Calculated properties

We ran PBE on Ga₂AsN (No. 115) and found that its computed energy gap is 0.0 eV.

In the lab, bulk ZnSe (wurtzite, P63mc) shows a band gap of 2.8 eV (300 K, direct). We ran HSEsol on the (101̄0) surface plane of hexagonal zinc monoselenide (3.4 Å slab) and found that its computed energy gap is 3.3 eV.

We ran HSE06@PBE on the (010) surface plane of Cd₂SnO₄ (dicadmium stannate) (No. 55) (9.9 Å slab) and found that its computed energy gap is 2.0 eV.

When the (010) surface plane of Zr₃CN₂ (No. 71) (4.6 Å slab) is calculated with r2SCAN, the computed energy gap is 0.0 eV.

When NaLiH4N2 (Fdd2) is calculated with PBE+D3(BJ), the computed energy gap is 2.3 eV.

We ran PBEsol on the (110) surface of rock-salt MgS (Fm-3m) (9.2 Å film) and found that its computed energy gap is 1.4 eV.

We ran HSE06@PBE on the (112̄0) surface plane of CdGeO₃ (cadmium metagermanate) (No. 167) (7.9 Å slab) and found that its computed energy gap is 2.4 eV.

When the (112̄0) surface plane of SnGeSeTe (No. 160) (8.4 Å slab) is calculated with HSE06@PBE, the computed energy gap is 1.0 eV.

We ran HSE06 on a (11-20) film of Bi (about 12 Å thick, with Sb for the outermost Bi) (remark: doubtful: the step to a band edge, which was taken from another method's bands, may not hold here) and found that its computed energy gap is 0.0 eV.

When the (110) surface of GaAlAs2 (Pmn21) (10.8 Å film) is calculated with GLLB-SC, the computed energy gap is 1.8 eV.

We ran PBEsol on Au6CdZrS6 (R3) and found that its computed energy gap is 0.6 eV.

Measurements on PdCu (Pm-3m) find a band gap of 0 eV (metallic, no gap). We ran r2SCAN on beta-PdCu and found that its computed energy gap is 0.0 eV.

When LiSbO₃ (lithium metaantimonate) (No. 148) is calculated with HSE06@PBE, the computed energy gap is 4.5 eV.

We ran HSE06@PBE on a sheet of Ga₄Te₂SeS (No. 6) (2 layers thick) and found that its computed energy gap is 1.6 eV.

We ran PBE on the (112̄0) surface plane of GaInPAs (No. 160) (6.1 Å slab) and found that its computed energy gap is 0.4 eV.

When Ga0.75Al0.25As (alloy, F-43m) is measured, the band gap is 1.81 eV (film, 300 K, direct, reflectivity). We ran LDA on AlGa₃As₄ (No. 160) and found that its computed energy gap is 0.5 eV.

As measured, GaAs (F-43m) has a band gap of 1.4 eV (cubic, 298 K). We ran PBE+D3(BJ) on zinc-blende GaAs (F-43m) and found that its computed energy gap is 0.3 eV.

We ran HSE06 on a sheet of SnGe₃Se₄ (No. 11) (2 layers thick) and found that its computed energy gap is 1.3 eV.

In experiments on bulk NaCl (Fm-3m), the band gap is 8.97 eV. When the (110) surface of rock-salt NaCl (Fm-3m) (15.8 Å film) is calculated with revPBE, the computed energy gap is 4.6 eV.

In the lab, bulk InN (wurtzite, P63mc) shows a band gap of 0.7 eV (298 K, approximate). When the (101̄0) surface plane of InN (indium mononitride) (9.1 Å slab) is calculated with LDA, the computed energy gap is 0.3 eV.

We ran HSE03 on the (001) surface of InNbO4 (P2/c) (5.1 Å film) and found that its computed energy gap is 3.8 eV.

When the (0001) surface plane of Fe₆LiGe₄ (No. 166) (12.7 Å slab) is calculated with PBEsol, the computed energy gap is 0.0 eV.

When PbBaSSe (No. 160) is calculated with HSE06@PBE, the computed energy gap is 2.3 eV.

Experimentally, bulk MgTi2O5 (pseudobrookite, Cmcm) has a band gap of 3.4 eV. When the (001) surface plane of karrooite (magnesium dititanate) (No. 63) (15.2 Å slab) is calculated with PBE, the computed energy gap is 2.2 eV.